Computed values

vdW-DF-cx gives Cu2NiZrO4 (P2/m) (remark: doubtful: it includes the strain energy of another functional's geometry) a formation energy of -1.65 eV per atom.
LDA predicts that Zr2Ti3WC6 (P4/mmm) has a calculated band gap of 0.00 eV.
PBEsol gives LaRuSn (P4/nmm) a volume of 24.4 Å³ per atom.
GAM predicts that Pb3SnSe4 (C2/m) has a formation energy of -0.42 eV per atom.
r2SCAN predicts that TiAl6 (C2/m) has a volume of 16.2 Å³ per atom.
r2SCAN gives Cs5CuO2Te (P4/mmm) (remark: without LO-TO splitting) a highest zone-center phonon of 611 cm⁻¹.
MACE-MPA-0 (machine-learned potential) predicts that Hf2Mo (Cmcm) (under uniaxial strain of +1% in the [010] direction) has a lowest optical phonon at the zone centre (negative if imaginary) of 73.04 cm⁻¹.
PBEsol gives SnF3 (Fm-3m) a mean electronic relative permittivity of 2.668, a long-wavelength refractive index (mean over directions) of 1.633, a birefringence (extraordinary less ordinary index) of 0.000 and a lowest optical phonon at the zone centre (negative if imaginary) of -36.35 cm⁻¹.
HSE06 gives ordered Ba0.5Sr0.5AuGaSn2 (Amm2) a volume of 25.8 Å³ per atom.
r2SCAN predicts that Ca2SrBr6 (P-62m) has a lowest optical phonon at the zone centre (negative if imaginary) of -75.90 cm⁻¹.
r2SCAN gives ordered LaRuSi0.75Ge0.25 (I4mm) (external pressure of 1.5 GPa) a density of states within about 0.4 eV of the Fermi level of 0.651 states/eV per atom.
r2SCAN gives BaLaAgS3 (Cmcm) a hole mass (harmonic mean over directions) of 0.670 m_e.
HSE06 gives Cd2ZnSeTe2 (I-4m2) ([001]–[100] shear strain: +2.4%) a mean distance to the nearest neighbour of 2.672 Å, a shortest distance from Te to its first shell of neighbours of 2.664 Å and a longest distance from Te to its first shell of neighbours of 2.825 Å.
PBEsol predicts that SrCaS2 (P4/mmm) (+3% biaxial strain in the (001) plane) has an energy relative to the unstrained cell of 16.85 meV/atom and a mean in-plane stress, positive in tension of 3.575 GPa.
PBEsol predicts that In4GaAs4Sb (I-4m2) (+1.5% biaxial strain in the (001) plane, other dimensions held) has an energy relative to the unstrained cell of 4.594 meV/atom and a mean in-plane stress, positive in tension of 1.680 GPa.
PBEsol gives matlockite-type PbFBr a volume of 21.7 Å³ per atom. Experiment gives it a volume of 22.10 Å³/atom (diffraction).
LDA (VWN) predicts that Ru3Ir2Ag (P3m1) has a density of states within about 0.2 eV of the Fermi level of 0.974 states/eV per atom.
HSE03 predicts that Ta7Ir (I4/mmm) has a lowest optical phonon at the zone centre (negative if imaginary) of 109.8 cm⁻¹.
vdW-DF-cx gives rock-salt ZnO (Fm-3m) (-1.5% uniaxial strain along [111], other dimensions held) an energy relative to the unstrained cell of 1.978 meV/atom and a uniaxial stress, positive in tension of -3.761 GPa.
r2SCAN gives CsNaSn2O3 (C2) a density of 4.268 g/cm³, a mean distance to the nearest neighbour of 2.208 Å, a lattice constant a of 12.70 Å, a lattice constant b of 8.464 Å, a lattice constant c of 8.889 Å and a β of the conventional cell of 134.1 °.
optB88-vdW predicts that YRhAuCu (Pmmm) (with the lattice vectors of YRhAuAg) has a density of states within about 0.2 eV of the Fermi level of 0.164 states/eV per atom and a mean Fermi velocity of 6.674 10⁵ m/s.
PBEsol predicts that half-Heusler TaIrGe has a bulk modulus of 217 GPa.
BEEF-vdW gives Ba4MnZn3Ge4 (I-42m) a magnetic moment of 0.38 μB per atom.
Stillinger-Weber (force field) predicts that ordered Cd0.25Zn0.75Se0.5Te0.5 (Cm) has a lowest optical phonon at the zone centre (negative if imaginary) of 71.08 cm⁻¹.